{"compound": "orthorhombic Br₄Fr₃K", "space_group": "Cmmm, no. 65", "method": "DFT (PBEsol)", "G_VRH [GPa]": 5.67, "VRH Young's modulus [GPa]": 14.82, "νH": 0.306, "longitudinal sound velocity vl (polycrystalline) [km s⁻¹]": 2.090, "transverse acoustic velocity vT in polycrystalline form [km s⁻¹]": 1.105, "elastic-constant Debye temperature TD [K]": 102.7}
{"compound": "trigonal ordered Hf₁.₅Zr₀.₅N", "space_group": "P3̄m1, no. 164", "method": "vdW-DF-C09", "DOS near EF (about ±0.4 eV) [states/eV per atom]": 0.678}
{"compound": "monoclinic Bi₂O₄Sr", "space_group": "C2/m, no. 12", "system": "bismuth-site ruthenium (site 2 of 2), substitution level 1/8", "method": "M08-HX", "computed largest energy gap near the Fermi level [eV]": 5.478, "computed energy gap between occupied and unoccupied states [eV]": 5.478, "M_tot per cell [Bohr magnetons]": 1, "largest atomic spin magnetic moment [Bohr magnetons]": 0.886}
{"compound": "A15 AuTa₃", "space_group": "Pm3̄n, no. 223", "method": "SG4", "DOS near EF (about ±0.4 eV) [states/eV per atom]": 1.117}
{"compound": "rhombohedral Mg₂NiO₆Pd", "space_group": "R3, no. 146", "method": "MACE-MPA-0 (machine-learned potential)", "transverse acoustic velocity vT in polycrystalline form [km s⁻¹]": 3.333, "elastic-constant Debye temperature TD [K]": 509.2}
{"compound": "monoclinic HfSe₃Sn", "space_group": "P2₁/m, no. 11", "system": "isolated sheet, 1 ML", "method": "r2SCAN meta-GGA", "IP [eV]": 5.16}
{"compound": "tetragonal Mg₂Pt", "space_group": "I4/mcm, no. 140", "method": "DFT (PBEsol)", "volume per atom [Å³/atom]": 18.6}
{"compound": "monoclinic BC₂CsF₈", "space_group": "P2₁/m, no. 11", "system": "(0 1 0) facet, t_film = 3.8 Å", "method": "N12", "computed minimum direct band gap [eV]": 5.734}
{"compound": "rhombohedral ordered Hf₀.₅Zr₀.₅Cu₃", "space_group": "R3̄, no. 148", "method": "MACE-MPA-0 (machine-learned potential)", "lowest Γ-point phonon frequency excluding acoustic modes (imaginary reported as negative) [cm^-1]": 59.94}
{"compound": "cubic IrNiV₆", "space_group": "Pm3̄, no. 200", "system": "iridium-site cobalt, substitution level 1/4", "method": "HSE06 hybrid DFT", "substitution energy [eV]": 2.26}
{"compound": "Sc5SnBi4", "space_group": "I4/m", "system": "(110) surface, 6.6 Å film", "method": "DFT (PBEsol)", "computed energy band gap [eV]": 0.00}
{"compound": "tetragonal Rb₂TeBr₆ (rubidium hexabromotellurate)", "space_group": "I4/m, no. 87", "system": "(1 0 1) facet, t_film = 18.6 Å", "method": "HSEsol", "computed energy band gap [eV]": 2.85, "expt.": "bulk Rb2TeBr6 (Fm-3m): optical gap = 2.19 eV (optical)"}
{"compound": "tetragonal MoNbV₂", "space_group": "P4/mmm, no. 123", "system": "(1 1 0) facet, t_film = 6.5 Å", "method": "optB88-vdW", "workfunction [eV]": 4.96}
{"compound": "monoclinic ordered Ga₀.₅Al₀.₅P₀.₅Sb₀.₅", "space_group": "Cm, no. 8", "method": "r2SCAN+rVV10", "conduction-band effective mass [m_0]": 0.23}
{"compound": "cubic Ag₅La", "space_group": "F4̄3m, no. 216", "system": "neutral nitrogen interstitial, 24-atom supercell", "method": "BEEF-vdW", "DOS near EF (about ±0.4 eV) [states/eV per atom]": 0.464}
{"compound": "ZrGa2Al", "space_group": "I-4m2", "system": "neutral Ga-on-Al antisite, 36-atom cell", "method": "r2SCAN+SOC", "DOS near EF (about ±0.4 eV) [states/eV per atom]": 0.284}